Crystal; Symmetry; Case; measured; Theory; Result
trigonal zirconium niobium molybdenum sulfide (ZrNb2MoS8); P3m1; -; -; r2SCAN+D3(BJ); "a-axis lattice constant 3.350 Å; c-axis length 24.55 Å; density 4.380 g cm⁻³; mean nearest-neighbor separation 2.483 Å"
tetragonal magnesium gold zinc selenide (MgAuZn2Se4); I-42m; biaxially strained by +2.4% in the (001) plane; -; r²SCAN; "a-axis lattice constant 5.765 Å; c-axis length 11.85 Å; density 5.631 g cm⁻³; mean nearest-neighbor separation 2.492 Å; distance from zinc to the closest atom in its first coordination shell 2.462 Å; first-shell Zn bond distance (max.) 2.462 Å"
triclinic strontium zirconium lead oxide (Sr4ZrPb3O12); P-1; biaxially strained by +0.8% in the (010) plane; -; r²SCAN; "a-axis lattice constant 5.897 Å; b lattice parameter 5.916 Å; c-axis length 8.384 Å; density 7.126 g cm⁻³; mean nearest-neighbor separation 2.213 Å; distance from strontium to the closest atom in its first coordination shell 2.504 Å"
hexagonal thallium cobalt trichloride; P63/mmc; -; a = 6.907, c = 5.981 Å (X-ray powder photographs); GGA-PBEsol; "a-axis lattice constant 6.775 Å; c-axis length 5.692 Å; density 5.426 g cm⁻³; mean nearest-neighbor separation 2.578 Å; distance from cobalt to the closest atom in its first coordination shell 2.375 Å; first-shell Co bond distance (max.) 2.375 Å"
orthorhombic magnesium silicon nitride; -; -; a = 5.272, b = 6.473, c = 4.986 Å (300 K, time-of-flight neutron powder diffraction, on the paper's own axes), density 3140 kg/m³ (ceramic, 300 K); r²SCAN; "a-axis lattice constant 5.272 Å; b lattice parameter 6.453 Å; c-axis length 4.985 Å; density 3.149 g cm⁻³; mean nearest-neighbor separation 1.822 Å; distance from magnesium to the closest atom in its first coordination shell 2.065 Å"
orthorhombic Pr-Ir-Pt compound PrIrPt; Imma; under uniaxial strain of -1% in the [100] direction; -; GGA-PBEsol; "a-axis lattice constant 5.266 Å; b lattice parameter 5.393 Å; c-axis length 7.627 Å; density 16.20 g cm⁻³; mean nearest-neighbor separation 2.809 Å; distance from iridium to the closest atom in its first coordination shell 2.681 Å"
Y2ScInN4; Pmmm; -; -; r²SCAN; "a-axis lattice constant 3.376 Å; b lattice parameter 4.739 Å; c-axis length 6.730 Å; density 6.069 g cm⁻³; mean nearest-neighbor separation 2.351 Å; distance from indium to the closest atom in its first coordination shell 2.370 Å"
Sr2SiF8; C2/m; -; -; r²SCAN; "a-axis lattice constant 9.675 Å; b lattice parameter 7.338 Å; c-axis length 4.643 Å; density 3.800 g cm⁻³; mean nearest-neighbor separation 1.945 Å; conventional unit cell angle β 109.6 deg"
Na3Li3TePo2; Imm2; +0.75% uniaxial strain along [001]; -; r²SCAN; "a-axis lattice constant 4.992 Å; b lattice parameter 14.96 Å; c-axis length 7.124 Å; density 3.965 g cm⁻³; mean nearest-neighbor separation 3.037 Å; distance from sodium to the closest atom in its first coordination shell 3.029 Å"
Hf2SnSiO8; Cmm2; -; -; r²SCAN; "a-axis lattice constant 6.555 Å; b lattice parameter 6.600 Å; c-axis length 6.184 Å; density 7.842 g cm⁻³; mean nearest-neighbor separation 1.914 Å"
hexagonal Li10N3Br; P-6m2; biaxially strained by +1% in the (0001) plane; unstrained Li10N3Br (P-6m2): a = 7.416, c = 3.865 Å (powder X-ray diffraction); HSE; "a-axis lattice constant 7.407 Å; c-axis length 3.834 Å; density 1.744 g cm⁻³; mean nearest-neighbor separation 2.039 Å; distance from bromine to the closest atom in its first coordination shell 2.894 Å; first-shell Br bond distance (max.) 2.894 Å"
orthorhombic Mg-Zr-Sn compound Mg6ZrSn; Amm2; -; -; r²SCAN; "a-axis lattice constant 5.134 Å; b lattice parameter 6.110 Å; c-axis length 11.30 Å; density 3.332 g cm⁻³; mean nearest-neighbor separation 3.028 Å"